Computed values

Task: estimate the DFT-r2SCAN result for arsenic pentasulfide (#43).
Answer: calculated band gap 2.39 eV
When As2S5 (amorphous) is measured, the optical gap is 2.2 eV (optical absorption edge).

Task: estimate the DFT-HSE06 result for Cd2PI (#122).
Answer: calculated band gap 1.99 eV

Task: estimate the DFT-r2SCAN result for NbMo4 (C2/m).
Answer: calculated band gap 0.00 eV

Task: estimate the DFT-HSE06 result for In3AlP4 (#215).
Answer: calculated band gap 2.07 eV
Experimentally, In3AlP4 (alloy, P63mc) has a band gap of 2.05 eV (nanostructure, 300 K, cathodoluminescence).

Q: What does DFT-HSE06 give for thallium pyrovanadate (#164)?
A: The calculated band gap is 3.44 eV.

Task: estimate the DFT-HSE06 result for Ba4SiBr4 (#12).
Answer: calculated band gap 0.95 eV

Q: What does PBE0 give for palmierite-type strontium orthovanadate?
A: The calculated band gap is 6.17 eV.
Experiment gives it a band gap of 3.75 eV (powder, UV-vis diffuse reflectance).

Task: estimate the DD-r2SCANH with spin-orbit coupling result for Mg2CdSe3 (#9).
Answer: calculated band gap 3.51 eV

Task: estimate the DFT-HSE06 result for petzite (Ag3AuTe2).
Answer: calculated band gap 0.52 eV
Experimentally, Ag3AuTe2 (I4132) has a band gap of 0.58 eV (cubic petzite, powder, 300 K, UV-Vis-NIR diffuse reflectance).

Q: What does DFT-r2SCAN give for CBTS (#152)?
A: The calculated band gap is 0.75 eV.
Experiment gives it a band gap of 1.88 eV (UV-vis diffuse reflectance).

Q: What does r2SCAN+U give for GeV3O9 (#108)?
A: The calculated band gap is 1.35 eV.

Task: estimate the DD-RSH-CAM result for β-beryllium oxide.
Answer: calculated band gap 11.34 eV
As measured, BeO (P63mc) has a band gap of 10.6 eV.